HSE06 hybrid DFT predicts that ordered Sn0.5Ge0.5O2 (Pmmm) (ε_[100] = +1.5%, uniaxial) has a lattice constant a of 3.077 Å, a lattice constant b of 6.454 Å, a lattice constant c of 6.495 Å, a density of 6.574 g/cm³, a mean distance to the nearest neighbour of 1.945 Å and a shortest distance from Sn to its first shell of neighbours of 1.977 Å. DFT (PBEsol) gives AuB (P-3m1) (in the PtB lattice) a density of states within about 0.2 eV of the Fermi level of 0.445 states/eV per atom and a mean Fermi velocity of 6.503 10⁵ m/s. r2SCAN meta-GGA gives W3N2 (R-3m) a resistivity times mean free path, ρλ (along c) of 31.02 10⁻¹⁶ Ω m². PET-MAD-S 1.6 (machine-learned potential) gives CuPt4 (I4/m) (+1.6% biaxial strain parallel to (001), zero out-of-plane strain) a lowest optical phonon at the zone centre (negative if imaginary) of 84.81 cm⁻¹. SevenNet-0 (machine-learned potential) gives La4S2TeSeH4 (C2/m) (ε_biax = +1.5% in the (010) plane) a volume of 20.0 Å³ per atom. r2SCAN meta-GGA predicts that RhIn2 (Cmc21) (ε_[001] = +3%, uniaxial) has a lattice constant a of 3.029 Å, a lattice constant b of 12.83 Å, a lattice constant c of 6.859 Å, a density of 8.289 g/cm³, a mean distance to the nearest neighbour of 2.681 Å and a shortest distance from In to its first shell of neighbours of 2.668 Å. DFT (PBEsol) gives Mg2BeSTe2 (Imm2) an elastic Debye temperature of 234.1 K. DFT (PBEsol) predicts that MgPd3Cu2 (P-3m1) has a density of states within about 0.2 eV of the Fermi level of 0.222 states/eV per atom, a shear modulus (Hill average) of 55.34 GPa, a Young's modulus (Hill average) of 148.3 GPa, an elastic constant C11 of 264.3 GPa, an elastic constant C12 of 115.8 GPa and an elastic constant C13 of 87.03 GPa. DFT (PBEsol) predicts that CaYSe2 (P4/mmm) has a resistivity times mean free path, ρλ (mean over directions) of 18.25 10⁻¹⁶ Ω m², a resistivity times mean free path, ρλ (in the basal plane) of 17.72 10⁻¹⁶ Ω m², a resistivity times mean free path, ρλ (along c) of 19.43 10⁻¹⁶ Ω m², a Poisson's ratio (Hill average) of 0.246, a longitudinal speed of sound in a polycrystal of 5.027 km/s and a transverse speed of sound in a polycrystal of 2.916 km/s. DFT (PBEsol) gives HfVAl (P4/nmm) a lowest optical phonon at the zone centre (negative if imaginary) of 94.28 cm⁻¹. DFT (PBEsol) predicts that Sc2Pd3In2 (R-3m) has a formation energy of -0.75 eV per atom. r2SCAN meta-GGA gives AgMgZnGaS4 (I-4) a volume of 21.3 Å³ per atom. SCAN predicts that GaAl4P5 (I-4m2) (remark: doubtful: it includes the strain energy of another functional's geometry) has a formation energy of -0.69 eV per atom. PBEsol+D3 predicts that MgAgInSn (Cm) (remark: doubtful: it includes the strain energy of another functional's geometry) has a formation energy of -0.10 eV per atom. r²SCAN+SOC gives TaCu2In (Fm-3m) (ε_biax = +1% in the (110) plane) a density of states within about 0.2 eV of the Fermi level of 0.437 states/eV per atom and a mean Fermi velocity of 3.517 10⁵ m/s. B3LYP predicts that Ca3BeN2O (P4/mmm) has a calculated band gap of 2.80 eV. HSE06+D3(BJ) predicts that Hf2Zr2SeS4Te3 (Pm) (remark: doubtful: the cell and its end members may not have kept one structure) has an energy of mixing from Hf2Zr2S5Te3 and Hf2Zr2Se5Te3 in the Pm structure of -0.304 meV/atom. r²SCAN+rVV10 gives B3N2As (R32) a calculated band gap of 1.36 eV. PET-OMAD-S (machine-learned potential) gives ZrSiS (P4/nmm) a bulk modulus of 131 GPa. As measured, it has a bulk modulus of 141 GPa (tetragonal PbFCl-type, high-pressure synchrotron XRD). TASK predicts that TlTeH (P-1) has a calculated band gap of 0.24 eV. DFT (PBEsol) predicts that PdAg7 (Fm-3m) (in the PdZn7 lattice) has an electron-phonon coupling constant λ of 0.063 and an electrons' mean free path at 300 K of 89.10 nm. DFT-LDA predicts that BeAlB (F-43m) has a density of states within about 0.2 eV of the Fermi level of 0.029 states/eV per atom. r²SCAN+rVV10 predicts that SeS (P1) (ε_biax = +3% in the (010) plane) (remark: doubtful: it relaxed to a cell whose proportions differ from the given one's by over 8%) has an energy relative to the unstrained cell of 7.706 meV/atom and a mean in-plane stress, positive in tension of 1.626 GPa. BLYP gives HfTaIn4 (P4/mmm) (remark: without LO-TO splitting) a highest zone-center phonon of 153 cm⁻¹. GAM gives Ag2CuAsSe4 (I-4) a formation energy of -0.06 eV per atom. evGW@r²SCAN gives K5CuO4 (C2/m) a calculated band gap of 2.98 eV. DFT (PBEsol) gives GaAl2N3 (I-4m2) (ε_[100] = +1.6%, uniaxial) an energy relative to the unstrained cell of 2.433 meV/atom and a uniaxial stress, positive in tension of 4.563 GPa. DFT (PBEsol) gives Cs2Pd2PtSe4 (Fmmm) (ε_biax = +0.75% in the (010) plane) (remark: doubtful) a static dielectric constant of 10.6. PET-OMAD-S (machine-learned potential) predicts that SnPbGe7Si (Cm) has a transverse speed of sound in a polycrystal of 2.264 km/s and an elastic Debye temperature of 256.2 K. DFT (PBEsol) gives SrCaRh3Mg (R3m) (remark: doubtful: the average over energy may be far from the value at the Fermi level itself, and can even change the other way) a density of states within about 0.4 eV of the Fermi level of 0.934 states/eV per atom. r²SCAN+SOC predicts that Ba8SbP3 (Amm2) (remark: doubtful) has a density of states within about 0.4 eV of the Fermi level of 0.482 states/eV per atom. HSE06 hybrid DFT predicts that Cs2PbCl3I (I4mm) has a calculated band gap of 3.32 eV.